Computed values

[r²SCAN+rVV10] Ta6CSb [R-3]: volume = 16.9 Å^3/atom
[r²SCAN] Cd5HgS6 [P3m1]: volume = 25.5 Å^3/atom
[HSE] Ag₃Cu₅ [Cmmm]: volume = 14.2 Å^3/atom
[PET-OMat-S (machine-learned potential)] Si2GeSn [P3m1], -3% biaxial strain in the (10-10) plane: volume = 23.7 Å^3/atom
[rVV10] TaZr₂S₆ [P-3m1]: volume = 22.0 Å^3/atom
[HSE] Hf₂WN₃ [Immm]: volume = 11.0 Å^3/atom
[DFT-LDA] AuAs [Cmcm]: volume = 20.9 Å^3/atom
[r²SCAN+D3(BJ)] CB4Cl6O [R3m]: volume = 21.3 Å^3/atom; vs measured: volume 22.69 Å³/atom (292 K, diffraction)